FeWO4 (P2/c): calculated and measured properties

Bulk modulus
- measured: 136 GPa (powder, high-pressure XRD to 20 GPa)
- calculated, r2SCAN meta-GGA: 135 GPa

Density
- measured: 7.52 g/cm³ (wolframite, 298 K, X-ray diffraction)
- measured: 7.5 g/cm³ (ferberite, natural mineral)
- measured: 7.51 g/cm³ (ferberite, natural mineral)
- calculated, DFT (PBE): 6.71 g/cm³
- calculated, r2SCAN meta-GGA: 6.84 g/cm³

Volume
- measured: 11.13 Å³/atom (diffraction)
- measured: 11.66 Å³/atom (diffraction)
- measured: 11.31 Å³/atom (diffraction)
- measured: 11.26 Å³/atom (diffraction)
- calculated, r2SCAN meta-GGA: 12.29 Å³/atom
- calculated, DFT (PBE): 12.53 Å³/atom

Formation energy
- measured: -1184.5 kJ/mol, or -2.0461 eV/atom (formation enthalpy, ferberite, 298.15 K)
- measured: -274.1 kcal/mol, or -1.981 eV/atom (formation enthalpy, ferberite)
- measured: -1155 kJ/mol, or -1.9951 eV/atom (formation enthalpy, 298 K)
- measured: -276 kcal/mol, or -1.99 eV/atom (formation enthalpy, 298 K)
- calculated, r2SCAN meta-GGA: -1.988 eV/atom
- calculated, DFT (PBE): -1.732 eV/atom